DFT results

Within PBE0@PBE, ZnSnF6 (Pm, No. 6) (-4.5% equibiaxial strain in (100), other strain components zero) is found to have a calculated energy gap of 5.04 eV.
Within RPBE, Si-II is found to have a DOS near EF (about ±0.2 eV) of 0.358 states/eV per atom and a mean carrier speed at the Fermi energy of 12.50 10⁵ m/s.
Within GGA-PBEsol, Sr2ZrVO6 (P4/mmm, No. 123) is found to have an atomic volume of 12.7 Å3/atom.
Within EAM (force field), TaMo (R-3m, No. 166) is found to have an atomic volume of 16.7 Å3/atom.
Mg3Cd4S2Se5 (R3m, No. 160) was studied in AM05, where its atomic volume equals 26.9 Å3/atom.
Within revPBE, ScVAs2 (R-3m, No. 166) is found to have a DOS near EF (about ±0.2 eV) of 0.935 states/eV per atom, a mean carrier speed at the Fermi energy of 2.050 10⁵ m/s, a spin polarisation in the vicinity of the Fermi level of 76.87 % and a maximum spin magnetic moment on a single atom of 1.584 μB.
MgSnGe2N4 (Cm, No. 8) was studied in r2SCAN meta-GGA, where its atomic volume equals 13.4 Å3/atom.
beta-Zn2V2O7 (C2/m, No. 12) was studied in GGA-PBE, where its calculated minimum vertical band gap equals 2.474 eV.
Within AM05, Au (Fm-3m) is found to have a DOS near EF (about ±0.2 eV) of 0.281 states/eV per atom, a mean carrier speed at the Fermi energy of 13.47 10⁵ m/s, a GH of 25.98 GPa, a Young's modulus E in the Hill approximation of 74.24 GPa, a second-order elastic constant C11 of 193.0 GPa and a second-order elastic constant C12 of 164.4 GPa. In the lab, Au (Fm-3m) shows a shear modulus of 28 GPa (fcc, polycrystal), a Young's modulus of 80 GPa, a C11 of 186 GPa (fcc) and a C12 of 157 GPa (fcc, single crystal, 298 K).
NaNO2 (Imm2, No. 44) (sheared by +4.5% between the [001] and [100] axes) was studied in GW (G₀W₀@PBE), where its calculated energy gap equals 6.55 eV. Experimentally, unstrained NaNO2 (Imm2) has an optical gap of 3.14 eV (single crystal, 298 K, approximate, optical absorption edge).
Within DFT-LDA, ordered Ta0.5Nb0.5C (Ama2, No. 40) (remark: doubtful: it includes the strain energy of another functional's geometry) is found to have an energy measured from that of the P-6m2 ordering with an unlike-pair fraction of 25% of -0.088 meV per atom.
MnP4 (I4/mmm, No. 139) (starting from the Immm structure) was studied in GGA-PBEsol (remark: not the ground state), where its magnetization M equals 0.30 μB per atom.
La3Ni2B2N3 (I4/mmm, No. 139) (+1.2% isotropic strain within the (001) plane) was studied in MACE-MPA-0 (machine-learned potential), where its atomic volume equals 14.5 Å3/atom. Measurements on unstrained La3Ni2B2N3 (I4/mmm) find a volume of 14.30 Å³/atom (diffraction).
L21 TiCo2Sn was studied in GGA-PBE, where its atomic volume equals 14.1 Å3/atom. Experimentally, it has a volume of 13.96 Å³/atom (diffraction).
Within WC, In3SbP2 (I-4m2, No. 119) is found to have an atomic volume of 28.7 Å3/atom.
Within rev-vdW-DF2, MoSeTe (P63mc) (at 8 GPa) is found to have a hole conductivity effective mass (directional harmonic mean) of 0.953 m_0.
Within DFT-LDA, ScSbSe2Te (R3m) (+0.75% uniaxial strain along [1-100]) is found to have a hole conductivity effective mass (directional harmonic mean) of 0.403 m_0, an elastic strain energy of 0.331 meV per atom and an applied uniaxial stress (σ > 0 for tension) of 0.548 GPa.
Within GGA-PBEsol, MnCuB8 (C2/m, No. 12) (under an applied pressure of 3 GPa) is found to have a distance from copper to the furthest atom in its first coordination sphere of 2.328 angstrom and a (V − V0)/V0 of -1.320 %.
Within GGA-PBE, wurtzite AlN (P63mc, No. 186) (under uniaxial strain of -4.5% in the [11-20] direction) is found to have an average transverse strain of 1.023 %.
ordered Zr0.5Ti0.5Cu (Cm, No. 8) (under uniaxial strain of +0.5% in the [001] direction) was studied in GGA-PBEsol, where its a-axis length equals 8.820 angstrom, its lattice parameter b equals 6.416 angstrom, its c-axis length equals 7.348 angstrom, its mass density equals 7.261 g/cm³, its nearest-neighbor distance averaged over all atoms equals 2.639 angstrom and its minimum first-shell distance around Ti equals 2.606 angstrom.
Within rev-vdW-DF2, orthorhombic GeS (Pnma) is found to have a GH of 23.29 GPa, a Young's modulus E in the Hill approximation of 56.14 GPa and a Poisson's ratio (Voigt–Reuss–Hill average) of 0.206.
Mg2CdWTe6 (Imm2, No. 44) was studied in r2SCAN meta-GGA, where its atomic volume equals 38.4 Å3/atom.
Within GGA-PBE, Cr4CAsP (P-62m, No. 189) is found to have a formation enthalpy of -0.20 eV atom⁻¹.
Within GGA-PBE, a sheet of TiPtSe4 (on the lattice of SnPtSe4) is found to have a VBM depth below vacuum of 5.70 eV.